First-principles data

Task: estimate the HISS+SOC result for TaPd2Al (P4/mmm) (+2% biaxial strain in the (001) plane, other dimensions held).
Answer: theoretical band gap 0.00 eV

Q: What does DFT-LDA give for IrCu8 (I4/mmm)?
A: The volume is 11.3 Å^3/atom.

Q: What does DFT (PBEsol) give for BaSbH (R3m)?
A: The lowest zone-center optical phonon frequency (negative if imaginary) is 92.03 1/cm.

Q: What does DFT (r2SCAN) give for InGa4AlAs6 (P3m1)?
A: The volume is 23.7 Å^3/atom.

Q: What does MGGAC give for MgCdZn2Te3Se (Cm)?
A: The orientationally averaged effective hole mass (harmonic average) is 0.387 m0.

Task: estimate the SevenNet-l3i5+D3(BJ) (machine-learned potential) result for NaSr2AsO (P4/mmm).
Answer: volume 22.4 Å^3/atom

Task: estimate the SCAN result for Nb4CuIn (I422).
Answer: D(E) averaged from about 0.2 eV below to about 0.2 eV above EF 0.810 states/eV per atom

Task: estimate the DFT (PBEsol) result for Rb4HgP2 (R-3m) (remark: without LO-TO splitting).
Answer: highest optical phonon frequency at Γ 323 1/cm

Q: What does r2SCAN+D4 give for InGa5Sb6 (P3m1) (remark: doubtful: the gap is so narrow that the bands may be crossed or inverted)?
A: The theoretical band gap is 0.12 eV.

Q: What does HSE12s give for Cr3N (P6322) (-3% biaxial strain in the (0001) plane)?
A: The volume is 9.3 Å^3/atom.

Task: estimate the r2SCAN+rVV10 result for Ti4GaB2S (P-6m2).
Answer: theoretical band gap 0.00 eV

Task: estimate the hybrid DFT (HSE06) result for Rb2FCl (R-3m).
Answer: theoretical band gap 6.22 eV

Task: estimate the SCAN result for VCu (Pm-3m).
Answer: formation energy 0.24 eV per atom

Task: estimate the hybrid DFT (HSE06) result for In3Al3P5N (P3m1) (remark: doubtful: it includes the strain energy of another functional's geometry).
Answer: formation energy -0.44 eV per atom

Q: What does MACE-MPA-0 (machine-learned potential) give for Cu3Sb (P6_3/mmc)?
A: The formation energy is 0.06 eV per atom.
Experiment gives Cu3Sb (phase not stated) a formation enthalpy of -2.5 kcal/mol, or -0.0271 eV/atom (298 K).

Q: What does vdW-DF3-opt1 give for LaIrH6 (R-3m) (-1.2% biaxial strain in the (11-20) plane)?
A: The theoretical band gap is 2.31 eV.

Q: What does DFT (r2SCAN) give for BaAu2BAs (I4mm)?
A: The ρλ along the c-axis is 123.7 10⁻¹⁶ Ω m².

Task: estimate the DFT (r2SCAN) result for TiWInC (P-6m2).
Answer: formation energy -0.40 eV per atom

Task: estimate the DFT (r2SCAN) result for Zn2ScPd2 (C2/m).
Answer: mass density 8.145 g/cm³, mean nearest-neighbour distance 2.618 Å, length of lattice vector a 7.698 Å, lattice parameter b 4.500 Å, unit-cell parameter c 4.922 Å and conventional-cell β 111.7 degrees

Task: estimate the DFT (r2SCAN) result for Ag2CdPbS2Se2 (Fmm2) (+2.4% shear strain between [100] and [010]) (remark: without LO-TO splitting).
Answer: highest optical phonon frequency at Γ 267 1/cm

Task: estimate the DFT (PBEsol) result for LiYSe2 (P-3m1).
Answer: orientationally averaged effective hole mass (harmonic average) 0.403 m0, shear modulus (VRH average) 28.12 GPa, Young's modulus (Voigt–Reuss–Hill average) 69.15 GPa, single-crystal elastic constant C11 100.6 GPa and single-crystal elastic constant C12 30.20 GPa

Q: What does PET-OMat-S (machine-learned potential) give for CsCaSbCl6 (P312)?
A: The volume is 37.9 Å^3/atom.

Q: What does DFT (PBEsol) give for Ag2PdF3Br (Amm2) (remark: doubtful)?
A: The orientationally averaged effective hole mass (harmonic average) is 1.558 m0.

Q: What does DFT (r2SCAN) give for CaSiAs2 (I-42d)?
A: The volume is 24.2 Å^3/atom.

Q: What does DFT (PBEsol) give for Ti2W3 (R-3m)?
A: The volume is 15.6 Å^3/atom.

Task: estimate the DFT (r2SCAN) result for Sc3HfAl2Rh6 (Immm).
Answer: formation energy -1.10 eV per atom

Q: What does PET-OMAD-S (machine-learned potential) give for KYIn2I2Cl4 (P1)?
A: The shear modulus (VRH average) is 3.65 GPa, the Young's modulus (Voigt–Reuss–Hill average) is 9.58 GPa, the highest Gamma-point phonon wavenumber of the calculated cell is 248.1 1/cm, the Poisson's ratio (Voigt–Reuss–Hill average) is 0.313, the longitudinal acoustic velocity (polycrystalline average) is 1.949 km s⁻¹ and the polycrystalline shear wave velocity is 1.017 km s⁻¹.

Task: estimate the MGGAC result for PdNiGe (P4/nmm) (+1.5% biaxial strain in the (110) plane).
Answer: theoretical band gap 0.00 eV

Q: What does PET-OMAD-S (machine-learned potential) give for Sr2NF (R-3m)?
A: The shear modulus (VRH average) is 41.33 GPa, the Young's modulus (Voigt–Reuss–Hill average) is 98.84 GPa, the single-crystal elastic constant C11 is 123.4 GPa, the single-crystal elastic constant C12 is 27.14 GPa, the single-crystal elastic constant C13 is 22.56 GPa and the single-crystal elastic constant C33 is 99.16 GPa.

Q: What does hybrid DFT (HSE06) give for Ir6Zn3ZrAl2 (Immm) (-0.75% biaxial strain in the (100) plane)?
A: The theoretical band gap is 0.00 eV.

Task: estimate the WC result for rock-salt CsF (Fm-3m).
Answer: volume 26.7 Å^3/atom
In experiments on it, the volume is 27.11 Å³/atom (diffraction).

Q: What does AM05 give for MoMnIrSi (Imm2) (remark: doubtful)?
A: The total magnetic moment per atom is 0.54 μB/atom.